Computed values

According to r2SCAN-L, half-Heusler MgPtSb has a formation energy per atom of -0.7 eV/atom.
At the HSE06+BSE level, NiAs-type beryllium selenide shows a 589 nm refractive index with excitonic contributions included of 3.605.
At the PBEsol level, CsCdAs [No. 12] (on the lattice of CsZnAs) shows a calculated smallest direct gap of 0.333 eV.
At the PBEsol level, BaSrCa4P4 [C2/m] shows a volume per atom of 29 Å3/atom.
According to SCAN, Mg<sub>4</sub>ScAg<sub>3</sub> [No. 229] (remark: doubtful: it includes the strain energy of another functional's geometry) has a mixing energy relative to MgSc and MgAg in the Pm-3m structure of 119.8 meV atom⁻¹.
At the MS0 level, Sc<sub>2</sub>Si [No. 140] shows a density of states N(E) averaged over approximately E<sub>F</sub> ± 0.2 eV of 1.368 states/eV per atom.
According to r2SCAN, AgAl<sub>3</sub>As<sub>2</sub>Te<sub>2</sub> [No. 115] (remark: without LO-TO splitting) has an ω<sub>max</sub>(Γ) of 378 1/cm.
According to rVV10, Se<sub>2</sub>S [No. 5] (+1% biaxial strain in the (010) plane, other dimensions held) (remark: doubtful: it relaxed to a cell whose proportions differ from the given one's by over 8%; without LO-TO splitting) has an ω<sub>max</sub>(Γ) of 284 1/cm.
According to r2SCAN, Nd<sub>2</sub>AuZnSi<sub>2</sub> [No. 187] (at 2 GPa) has a density of states N(E) averaged over approximately E<sub>F</sub> ± 0.2 eV of 1.567 states/eV per atom, an electron spin polarization in an energy window around E<sub>F</sub> of 93.07 % and a largest single-site spin moment (m<sub>max</sub>) of 3.098 Bohr magnetons.
At the r2SCAN+SOC level, ReB2-type ruthenium diboride (+1% uniaxial strain along [0001]) shows a volume per atom of 9 Å3/atom. As measured, unstrained RuB2 (Pmmn) has a volume of 8.97 Å³/atom (diffraction).
At the LDA level, antiperovskite Mn<sub>3</sub>HgN (remark: not the ground state; doubtful) shows a volume per atom of 11 Å3/atom.
According to r2SCANh, Al5P4Sb [Imm2] has a calculated smallest direct gap of 1.299 eV.